{"formula": "MgTi2O5", "sg": "Cc", "xc": "r²SCAN", "calculated bandgap [eV]": 3.4, "experiment": "MgTi2O5 (Cmcm): band gap = 3.6 eV (298 K)"}
{"formula": "Ca8YBiS4F14", "sg": "P4mm, #99", "xc": "HSE06", "calculated bandgap [eV]": 1.1}
{"formula": "BaGeO(TeO3)2", "sg": "C2, #5", "xc": "r2SCAN+rVV10", "calculated bandgap [eV]": 2.9}
{"formula": "orthorhombic SiAs2", "xc": "HSE06", "calculated bandgap [eV]": 1.7}
{"formula": "BNTe3", "sg": "P321, #150", "xc": "HSE06", "remark": "without spin-orbit coupling", "calculated bandgap [eV]": 0.4}
{"formula": "AlB2P2N", "sg": "P3m1, #156", "xc": "r²SCAN", "calculated bandgap [eV]": 1.2}
{"formula": "MoO3", "sg": "R3, #146", "xc": "HSE06", "calculated bandgap [eV]": 3.9, "experiment": "MoO3 (orthorhombic alpha-MoO3, Pnma): band gap = 3.2 eV"}
{"formula": "Ag2ZnSiS4", "sg": "Pc", "xc": "HSE06", "calculated bandgap [eV]": 3.0, "experiment": "optical gap = 3.28 eV"}
{"formula": "BaIn2P2", "sg": "R-3m, #166", "xc": "HSE06", "calculated bandgap [eV]": 0.7}
{"formula": "Cd3Ge3Mo2O12", "sg": "Ia-3d, #230", "xc": "r2SCAN+U", "calculated bandgap [eV]": 1.2}
{"formula": "M-GdNbO4", "xc": "HSE06", "calculated bandgap [eV]": 5.2, "experiment": "band gap = 4.93 eV (monoclinic fergusonite, powder, UV-vis diffuse reflectance)"}
{"formula": "Ba2HgSe3", "sg": "Pnma, #62", "xc": "HSE06", "calculated bandgap [eV]": 1.8}
{"formula": "Ti2CoCuSn2", "sg": "P-4m2", "xc": "HSE06", "calculated bandgap [eV]": 0.4}
{"formula": "Sr9Cd4Bi8Te", "sg": "Pbam, #55", "xc": "HSE06", "calculated bandgap [eV]": 0.2}
{"formula": "Cs2Pb2O3", "sg": "I2_13, #199", "xc": "HSE06", "calculated bandgap [eV]": 2.5}
{"formula": "KI", "sg": "P63/mmc", "xc": "HSE06", "calculated bandgap [eV]": 4.8, "experiment": "KI (rocksalt, Fm-3m): band gap = 6.0 eV"}
{"formula": "ordered Mg0.5Zn0.5S", "sg": "Cmmm, #65", "xc": "HSE06", "calculated bandgap [eV]": 3.8}
{"formula": "CH", "sg": "P63/mmc", "xc": "r2SCAN+rVV10", "calculated bandgap [eV]": 3.5}
{"formula": "Sc2WO6", "sg": "P4_2/mnm, #136", "xc": "HSE06", "calculated bandgap [eV]": 4.0}
{"formula": "ordered K0.5Na0.5AlSb4", "sg": "Pm, #6", "xc": "HSE06", "calculated bandgap [eV]": 0.5}
{"formula": "HfW2O8", "sg": "C2/c", "xc": "r2SCANh", "calculated bandgap [eV]": 4.5}
{"formula": "Lu3Al5O12", "sg": "Ia-3d", "xc": "PBE0", "calculated bandgap [eV]": 7.4, "experiment": "optical gap = 7.28 eV (8 K, host exciton peak)"}
{"formula": "Pt2Hf3O10", "sg": "C2/m, #12", "xc": "r2SCAN0", "calculated bandgap [eV]": 4.2}
{"formula": "Mg3Ta3Nb3O11", "sg": "P3m1, #156", "xc": "HSE06", "calculated bandgap [eV]": 1.3}